With GGA-PBEsol, we obtain for ordered Ga₀.₈Al₀.₂P₀.₆As₀.₄ [Cm, No. 8] a formation energy of -0.4 eV per atom.

With MACE-MPA-0 (machine-learned potential), we obtain for SbAs [C2, No. 5] (remark: doubtful: it relaxed to a cell whose proportions differ from the given one's by over 8%) a formation energy of 0.0 eV per atom.

Calculations on LaYAl₂O₆ [Imm2, No. 44] with revTPSS yield a formation energy of -3.4 eV per atom.

With MACE-MPA-0 (machine-learned potential), we obtain for CaF2-type PtAl₂ a formation energy of -0.9 eV per atom. Experiment gives PtAl2 (Fm-3m) a formation enthalpy of -252 kJ/mol (quoted from the de Boer and Pretorius compilations).